crystal, space group, experimental value, method, result
Sc2MgN, Cmcm, -, r²SCAN, net magnetic moment μ 0.12 μB per atom
CsWOBr4, C2, -, r2SCAN+U+rVV10, net magnetic moment μ 0.00 μB per atom
half-Heusler YNiSb, -, -, GW (G0W0 from r2SCAN), quasiparticle weight at the valence band maximum 0.77; quasiparticle renormalization factor Z at the CBM 0.71
Pd2IrTe2, "Ibam, orthorhombic", -, r²SCAN, electron occupation of the 4d subshell per palladium atom 9.3; band center ε_4d − EF of occupied Pd states -2.96 eV; electron occupation of the 5d subshell per iridium atom 8.0; band center ε_5d − EF of occupied Ir states -3.36 eV; electron occupation of the 5s subshell per tellurium atom 1.8; band center ε_5s − EF of occupied Te states -12.55 eV
Ti2MnRh3, "Cmmm, orthorhombic", -, r²SCAN, net magnetic moment μ 0.76 μB per atom
Cs2KYCl6, "P2_1/c, monoclinic", -, r2SCAN+rVV10 shifted to the HSE06 gap, long-wavelength limit of the optical refractive index n∞ 1.63; high-frequency relative permittivity 2.65; 589 nm refractive index 1.65; Δn (long-wavelength limit) 0.003; optical birefringence at 589 nm 0.003; Abbe number 46
LaFe9Si4, "I4/mcm, tetragonal", -, r²SCAN, mean Bader basin volume V_Bader of La 20.4 Å^3; mean Bader basin volume V_Bader of Fe 12.0 Å^3; mean Bader basin volume V_Bader of Si 15.3 Å^3
K4Au7Ge2, "R-3m, rhombohedral", volume 25.47 Å³/atom (diffraction), r²SCAN, atomic volume 26.4 Å³/atom